Cd3HgZn4Se8 (R3m) was studied in PBEsol (remark: doubtful: the gap is so narrow that the bands may be crossed or inverted), where its theoretical smallest direct gap equals 0.136 eV.

SrCuSeF (P4/nmm) (on the lattice of SrCuSF) was studied in GW (G₀W₀@r2SCAN), where its theoretical smallest direct gap equals 2.881 eV. In experiments on SrCuSeF (P4/nmm), the optical gap is 2.8 eV (at an unstated temperature, by optical transmission, on a film).

ordered ZnSiP1.5As0.5 (#5) was studied in HSE06, where its theoretical smallest direct gap equals 1.916 eV and its hole mass (harmonic mean over directions) equals 0.273 m_e.

Within HSE06+D3, CH3GeNO (Pnma) (at 6 GPa) is found to have a theoretical smallest direct gap of 6.548 eV.

ZrSn2S4Se2 (#12) was studied in LDA, where its theoretical smallest direct gap equals 0.423 eV.

ordered Hf0.5Ti0.5S1.5Se0.5 (#8) was studied in rev-vdW-DF2 (remark: doubtful: the gap is so narrow that the bands may be crossed or inverted), where its theoretical smallest direct gap equals 0.181 eV.

Within AM05, perovskite KZnF3 (Pm-3m) is found to have a theoretical smallest direct gap of 5.338 eV.

Within HSE06, Mg5SnS5Se (#6) is found to have a theoretical smallest direct gap of 2.756 eV.